Computed values

Within DFT (r2SCAN), W7Ag [C2/m] is found to have a density of states N(E) averaged over approximately E_F ± 0.2 eV of 0.443 states/eV per atom.
InCd2LiSe4 [I-42m] was studied in DFT (r2SCAN), where its volume equals 27.6 Å^3/atom.
orthorhombic CsSnBr3 [Pnma] was studied in r²SCAN+D3(BJ) (remark: doubtful: it includes the strain energy of another functional's geometry), where its formation energy per atom equals -1.54 eV per atom.
In3PSb2 [Imm2] was studied in DFT (r2SCAN), where its formation energy per atom equals -0.26 eV per atom.
In2AuBaGe [I4mm] was studied in DFT (r2SCAN), where its bulk resistivity at room temperature equals 22.6 μΩ·cm.
When unstrained Ta0.5V0.5 (alloy, Im-3m) is measured, the electron–phonon coupling constant is 0.558 (by McMillan's formula, McMillan formula). Within DFT-PBEsol, VTa [Cmmm] (on the lattice of VMo) is found to have an electron-phonon coupling constant λ of 1.282 and an average distance an electron travels between collisions at 300 K of 2.351 nm.
Within r²SCAN+rVV10, CuPt2Mg3 [Cmmm] is found to have a formation energy per atom of -0.59 eV per atom.
Mn2CoAl [F-43m] was studied in N12 (remark: doubtful), where its highest spin magnetic moment among all atomic sites equals 2.122 Bohr magnetons.